Computed values

Compound, Space group, System, Functional, Remark, Result, expt.
Ga3AlN4, "P3m1, no. 156", -, GFN1-xTB (tight binding), -, bulk elastic modulus 98 GPa, -
HfNi4Sn, F-43m, -, DFT-PBEsol, -, D(E) averaged from about 0.2 eV below to about 0.2 eV above E_F 0.838 states/eV per atom, -
Cu2AgAl2, "R-3m, no. 166", -, EAM (force field), -, atomic volume 15.0 Å³ per atom, -
IrCu2Al, "P4/mmm, no. 123", -, DFT-PBE, -, formation energy per atom -0.07 eV atom⁻¹, -
manganese silicon nitride, "Cm, no. 8", [001] axis strained uniaxially by -3%, DFT-PBEsol, -, first-shell Si bond distance (max.) 1.756 Å; average Poisson strain 0.664 %, -
EuSrHfSnO6, "F-43m, no. 216", -, DFT-PBE, -, net magnetization 0.70 μB/atom, -
WSbBr, P-6m2, -, DFT (LDA), -, D(E) averaged from about 0.2 eV below to about 0.2 eV above E_F 0.741 states/eV per atom, -
TaTiC2, "P4/mmm, no. 123", [100] axis strained uniaxially by +2.4%, DFT (LDA), -, D(E) averaged from about 0.2 eV below to about 0.2 eV above E_F 0.302 states/eV per atom; average v_F 6.840 10⁵ m/s, -
Ti2HfCN2, "P3m1, no. 156", +1.2% equibiaxial strain in (0001), RPBE, -, calculated band-gap energy 0.00 eV, -
GeSi9C4, Cm, +1.5% biaxial strain in the (100) plane, DFT-r2SCAN, -, first-shell C bond distance (max.) 2.078 Å; strain component in the direction normal to (100) -0.602 %, -
CdZnS2, "P3m1, no. 156", +2.4% equibiaxial strain in (10-10), Stillinger-Weber (force field), -, atomic volume 22.8 Å³ per atom, -
wurtzite boron nitride, -, +3% equibiaxial strain in (0001), PET-MAD-S 1.6 (machine-learned potential), -, atomic volume 6.2 Å³ per atom, unstrained BN (F-43m): volume 5.91 Å³/atom (diffraction)
InGaSe3, "R32, no. 155", cell parameters taken from InGaS3, HSE06+D3(BJ)-ATM, -, calculated band-gap energy 0.98 eV, -
CuBiBr4, "R-3m, no. 166", -, MS2, -, atomic volume 28.3 Å³ per atom, -
Li4AgF5, "R-3m, no. 166", +1% equibiaxial strain in (0001), DFT (LDA), -, E_strain 0.904 meV per atom; ⟨σ_∥⟩ (tension positive) 1.644 GPa, -
GeSb2Se2Te2, -, "sheet, +2.25% uniaxial strain along a shortest lattice vector", DFT-PBEsol, "doubtful: the k-points may have missed a band edge, or a crossing of bands", electron affinity (EA) 5.13 eV, -
CdSiSe2, "P-6m2, no. 187", -, DFT-PBE, -, calculated band-gap energy 0.00 eV, -
Li3Sb, Fm-3m, -, DFT-PBE, without LO-TO splitting, maximum zone-center phonon frequency (no LO-TO splitting) 333 cm⁻¹, -
LiBiPb2O6, "R3, no. 146", -1.5% equibiaxial strain in (0001), PET-MAD-S 1.6 (machine-learned potential), -, atomic volume 13.7 Å³ per atom, -
Ti2CS2, "I4/mmm, no. 139", -, r2SCAN+rVV10, -, D(E) averaged from about 0.2 eV below to about 0.2 eV above E_F 0.244 states/eV per atom, -
SnSi6Ge7, "R3, no. 146", -0.8% equibiaxial strain in (0001), SCAN, doubtful: the result may have an error that comes from the set-up or the analysis, harmonic mean of the directional hole effective masses 0.154 m0, -
zinc sulfide, "P3m1, no. 156", -, DFT-r2SCAN, -, a-axis length 3.809 Å; lattice parameter c 24.90 Å; density 4.138 g/cm3; ⟨d_NN⟩ 2.333 Å; shortest bond length from S to its first coordination sphere 2.332 Å; first-shell S bond distance (max.) 2.338 Å, "ZnS (hexagonal, P63mc): density 4.09 g/cm³"
Zr2SnSiO8, "Pmmm, no. 47", -, DFT-r2SCAN, doubtful, formation energy per atom -2.88 eV atom⁻¹, -
Si3CGe2, Imm2, "+4.5% biaxial strain in the (001) plane, other dimensions held", PBE+SOC, -, D(E) averaged from about 0.2 eV below to about 0.2 eV above E_F 0.077 states/eV per atom, -
BaSnTi2O6, "Amm2, no. 38", -, DFT-HSE06, -, calculated band-gap energy 2.77 eV, -
BaV2Ga2O7, "P1, no. 1", -, DFT-r2SCAN, -, maximum local spin moment 1.820 μB, -
Ti2SiGe, "C2/m, no. 12", "under biaxial strain of -3.6% in the (010) plane, other dimensions fixed", WC, -, D(E) averaged from about 0.2 eV below to about 0.2 eV above E_F 0.467 states/eV per atom, -
beta′-AgZn, -, -, DFT-PBEsol, doubtful, average v_F 14.15 10⁵ m/s, -
Ba2TiPbO6, Amm2, +1.5% biaxial strain in the (001) plane, DFT-r2SCAN, -, E_strain 5.266 meV per atom; ⟨σ_∥⟩ (tension positive) 3.744 GPa, -
Ba2ZrTiO6, "P4mm, no. 99", "under biaxial strain of -3.6% in the (001) plane, other dimensions fixed", PBEsol+U, doubtful, harmonic mean of the directional hole effective masses 1.171 m0, -
GeSi3O8, P2/m, -, DFT-PBE, -, shortest bond length from Ge to its first coordination sphere 1.861 Å; first-shell Ge bond distance (max.) 1.955 Å, -
InAlO3, "P6_3/mmc, no. 194", -0.75% equibiaxial strain in (0001), DFT-r2SCAN, -, strain component in the direction normal to (0001) 0.644 %, -